Within PBEsol+SOC, Mn2Sc (space group Fd-3m) is found to have a density of states within about 0.2 eV of the Fermi energy of 1.277 states/eV per atom and a largest absolute orbital contribution to an atom's magnetic moment of 0.005 μB.

Within DFT-r2SCAN, Ni3Co3FeMn (space group C2/m) is found to have a density of states within about 0.4 eV of the Fermi energy of 0.717 states/eV per atom, a spin polarization near the Fermi level of -52.30 % and a maximum site-projected spin moment of 3.246 μB.

Within mBJ, GaY3O6 (space group Cmc21) (+2% biaxial strain in the (001) plane) is found to have a calculated direct gap Eg,dir of 5.803 eV. Measurements on unstrained GaY3O6 (Cmc21) find a band gap of 5.49 eV (powder, UV-visible absorption).

Ni2IrCo3 (space group P2/m) was studied in r2SCAN+rVV10, where its atomic volume equals 11.3 Å³/atom.

Within TM, Sn4SeS3Te4 (space group Cm) is found to have a density of states within about 0.4 eV of the Fermi energy of 0.215 states/eV per atom.

Within DFT-HSE06, TaHf2TiO8 (space group C222) (remark: not the ground state; doubtful: it includes the strain energy of another functional's geometry) is found to have an enthalpy of formation of -3.33 eV per atom.

Pt9FeMo2 (space group P4/mmm) was studied in BEEF-vdW, where its enthalpy of formation equals -0.16 eV per atom.

CoNi4Cu3 (space group Cmm2) was studied in DFT-r2SCAN, where its magnetization M equals 0.51 μB per atom.